Computed values

## Ag1 Al2 Na1 S4 (I-4, tetragonal), -2% isotropic strain within the (001) plane
HISS results
calculated minimum direct band gap: 4.533 eV
energy difference ΔE with respect to the unstrained lattice: 2.761 meV/atom
average in-plane normal stress (+ tensile, − compressive): -1.023 GPa

## Bi1 Na1 Se2 (R-3m, rhombohedral)
HSE results
calculated minimum direct band gap: 1.896 eV

## Hf1 Pt1 Se6 Zr1 (P3m1, trigonal), biaxially strained by +1% in the (0001) plane, cell otherwise fixed
sX-LDA results
calculated minimum direct band gap: 1.016 eV
energy difference ΔE with respect to the unstrained lattice: 2.294 meV/atom
average in-plane normal stress (+ tensile, − compressive): 1.700 GPa

## Cd3 S4 Sn1 (I-42m, tetragonal), fixed Cd<sub>3</sub>SnSe<sub>4</sub> cell
r²SCAN results
calculated minimum direct band gap: 1.945 eV

## Ba1 Mg3 Se4 (P6<sub>3</sub>/mmc, hexagonal)
DD-RSH-CAM results
calculated minimum direct band gap: 2.826 eV

## Al2 I1 Na1 S3 (Cm, monoclinic), -1.5% isotropic strain within the (001) plane
PBEsol+D3(BJ) results
calculated minimum direct band gap: 2.404 eV

## Bi1 O4 Rb2 Sb1 (C2, monoclinic), +3% strain along [100], no Poisson relaxation
GGA-PBEsol results
calculated minimum direct band gap: 1.972 eV

## Au1 Cs1 Rb1 Sb1 (P2<sub>1</sub>/m, monoclinic)
SCAN+rVV10 results
calculated minimum direct band gap: 1.048 eV

## Si3 Sn1 (R3m, rhombohedral), -1.6% isotropic strain within the (0001) plane
MN15-L results
calculated minimum direct band gap: 1.266 eV

## Cd4 Se5 Te1 Zn2 (P3m1, trigonal), at a pressure of 0.5 GPa
r2SCAN+SOC results
remark: doubtful: the gap is so narrow that the bands may be crossed or inverted
calculated minimum direct band gap: 0.093 eV

## As1 B1 In1 N1 (R3m, rhombohedral), +1.5% [1-100]/[0001] shear strain
HISS results
remark: doubtful
calculated minimum direct band gap: 0.522 eV

## LuCdPO (R-3m)
HSE12 results
calculated minimum direct band gap: 1.529 eV

## S1 Te3 Zn4 (R3m, rhombohedral)
GGA-PBEsol results
calculated minimum direct band gap: 0.449 eV

## As3 Ge1 Mg2 P1 Pb1 (P1, triclinic), fixed Mg<sub>2</sub>SnPbPAs<sub>3</sub> cell
WC results
calculated minimum direct band gap: 0.149 eV

## Pt1 S4 Se2 Sn2 (C2/m, monoclinic)
r2SCAN+D3(BJ) results
calculated minimum direct band gap: 1.363 eV

## Bi2 F8 Mg1 (C2/m, monoclinic)
B1WC results
calculated minimum direct band gap: 6.506 eV

## H1 Na1 S1 (I4/m, tetragonal), biaxially strained by +2.4% in the (001) plane, cell otherwise fixed
HSE results
calculated minimum direct band gap: 3.862 eV

## Br (Fmmm), at 2 GPa
HSE06+D3(BJ) results
calculated minimum direct band gap: 0.757 eV

## Ga1 S1 Se1 Tl1 (C2/m, monoclinic), uniaxially strained by +3% along [100]
HSE results
calculated minimum direct band gap: 1.334 eV

## Al1 Ga2 In1 O6 (R-3, rhombohedral)
HSE results
calculated minimum direct band gap: 4.686 eV

## α-Bi<sub>2</sub>SeO<sub>5</sub>, -1.6% isotropic strain within the (100) plane
RS-DDH results
calculated minimum direct band gap: 4.490 eV

## Pb4 S3 Se2 Sn1 (Imm2, orthorhombic)
HSE12s+SOC results
remark: doubtful: the gap is so narrow that the bands may be crossed or inverted
calculated minimum direct band gap: 0.034 eV

## Ga2Al3N5 (R3m)
M06 results
calculated minimum direct band gap: 5.003 eV
experiment: Al0.6Ga0.4N (alloy, wurtzite, P63mc): band gap 4.72 eV (film, 295 K, optical transmission)

## Al4 Ga1 Sb5 (I-4, tetragonal)
GW (G0W0 from PBEsol) results
calculated minimum direct band gap: 1.823 eV
experiment: Al0.8Ga0.2Sb (alloy, F-43m): band gap 1.49 eV (300 K, cast ingot, p-type 8.6e17 to 2.8e18 cm-3, optical)